DFT results

crystal & symmetry & case & measured & theory & remark & result \\
\hline
orthorhombic Ag1 B4 Rh3 & Pmm2 & +0.5% [001] uniaxial strain & - & PET-OMAD-S (machine-learned potential) & doubtful: it relaxed to a cell whose proportions differ from the given one's by over 8% & cell volume per atom 10.3 Å3/atom \\
rhombohedral Pb1 Si1 Sn3 & R3m & - & - & LAK & - & calculated energy band gap 0.00 eV \\
orthorhombic B4 Ge1 In1 & Pmmm & - & - & GGA-PBE & - & E$_{f}$ 0.55 eV per atom \\
orthorhombic Al2 As1 In1 N2 & Imm2 & - & - & PET-OMat-S (machine-learned potential) & without LO-TO splitting & highest-frequency Γ mode without LO–TO splitting 730 1/cm \\
monoclinic Ge3 N8 Si2 Sn1 & Pm & (001) in-plane biaxial strain of +0.5% & - & PBE+D3(BJ) & - & calculated lowest direct band-gap energy E$_{dir}$ 2.224 eV \\
rhombohedral titanium(III) oxide & R3m & - & Ti2O3 (R-3c): volume = 10.44 Å³/atom (diffraction) & GGA-PBEsol & - & cell volume per atom 10.7 Å3/atom \\
Mo & Im-3m & - & - & WC & - & density of states N(E) averaged over approximately E$_{F}$ ± 0.2 eV 0.623 states/eV per atom; mean carrier speed at the Fermi energy 8.039 10⁵ m/s \\
orthorhombic potassium tantalate & Cmcm & - & - & r²SCAN & - & structural energy difference relative to the Pnma form -14.27 meV/atom \\
tetragonal Cd1 Cu2 Mg1 O4 & P4mm & under 2.5 GPa pressure & - & rev-vdW-DF2 & - & density of states N(E) averaged over approximately E$_{F}$ ± 0.2 eV 0.288 states/eV per atom \\
trigonal cadmium metaarsenate & P$\bar{3}$1m & (0001) in-plane biaxial strain of +3% & - & GGA-PBEsol & without LO-TO splitting & highest-frequency Γ mode without LO–TO splitting 699 1/cm \\
trigonal Ba1 Pb2 S3 & P$\bar{3}$m1 & - & - & RPBE & - & average electron effective mass 0.24 m0 \\
phosphorus & - & ultrathin sheet, uniaxial strain of -0.8% parallel to the shortest primitive vector & - & PET-OMat-S (machine-learned potential) & - & energy difference ΔE with respect to the unstrained lattice 0.653 meV/atom; uniaxial stress as force per unit width (positive for tension) -0.701 N/m \\
rhombohedral B4 Ni3 O12 Y1 & R32 & - & - & r²SCAN & - & magnetic moment per atom 0.15 μB per atom \\
hexagonal sodium antimonide & - & (0001) in-plane biaxial strain of -0.75% & unstrained Na3Sb (P63/mmc): volume = 29.48 Å³/atom (diffraction) & WC & - & cell volume per atom 28.9 Å3/atom \\
rhombohedral Fe1 Ir1 & R$\bar{3}$m & (0001) in-plane biaxial strain of -1.5% & - & PET-OMat-S (machine-learned potential) & - & energy difference ΔE with respect to the unstrained lattice 12.41 meV/atom; direction-averaged in-plane stress σ$_{ip}$ (positive for tension) -10.85 GPa \\
hexagonal yttrium orthoaluminate & - & - & YAlO3 (perovskite, Pnma): formation enthalpy = -1813.4 kJ/mol (298 K) & LDA & - & E$_{f}$ -3.68 eV per atom \\
2H-tin disulfide & P$\bar{3}$m1 & (0001) in-plane biaxial strain of +2% & unstrained SnS2 (P-3m1): highest zone-centre phonon = 339 cm⁻¹ (single crystal, room-temperature far-infrared reflectivity) & PET-OMAD-S+D3(BJ) (machine-learned potential) & without LO-TO splitting & highest-frequency Γ mode without LO–TO splitting 319 1/cm \\
rock-salt SnS & Fm-3m & - & SnS (Pnma): bulk modulus = 36.6 GPa (synchrotron powder XRD under pressure) & GGA-PBEsol & doubtful & bulk modulus K 66 GPa \\
Mo4SSe5Te2 & Pm & -2.25% uniaxial strain along [010], other dimensions held & - & PBE+D3(BJ) & - & average nearest-neighbor distance ⟨d$_{NN}$⟩ 2.518 Å; min. Se–1NN distance 2.515 Å; maximum first-shell Se–neighbour separation r$_{max}$ 2.538 Å \\
monoclinic As1 Ga4 P3 & Cm & - & - & SevenNet-0 (machine-learned potential) & - & cell volume per atom 21.5 Å3/atom \\
Si2GeO6 & C2 & -0.8% biaxial strain in the (010) plane & - & GGA-PBE & without LO-TO splitting & highest-frequency Γ mode without LO–TO splitting 1082 1/cm \\
AgP2BiS6 & - & sheet, on the lattice of AgP2BiSe6 & - & r²SCAN & doubtful: a control may not isolate what it is meant to, or may not be quite as described & EA 4.36 eV \\
SnGeO4 & Cmmm & +1% uniaxial strain along [001] & - & GGA-PBE & - & energy difference ΔE with respect to the unstrained lattice 0.993 meV/atom; applied uniaxial stress (σ > 0 for tension) 2.908 GPa \\
tetragonal O3 Sn1 Zr1 & P4mm & - & - & GGA-PBEsol & - & average electron effective mass 0.33 m0 \\